First-principles data

MgCoCu$_{2}$B (magnesium cobalt copper boride) [P4/mmm] was studied in r²SCAN, where its mean atomic volume equals 11.8 A^3/atom.
Ag3AsO4 [R3c] (+0.5% uniaxial strain along [11-20]) was studied in MACE-MPA-0 (machine-learned potential), where its mean atomic volume equals 15.5 A^3/atom. In experiments on unstrained Ag3AsO4 (P-43n), the volume is 14.31 Å³/atom (diffraction).
BiSbSe$_{3}$ [Pm] was studied in r²SCAN, where its mean atomic volume equals 30.9 A^3/atom.
Within optPBE-vdW, In3Ga2N5 [I-4m2] is found to have a mean atomic volume of 14.4 A^3/atom.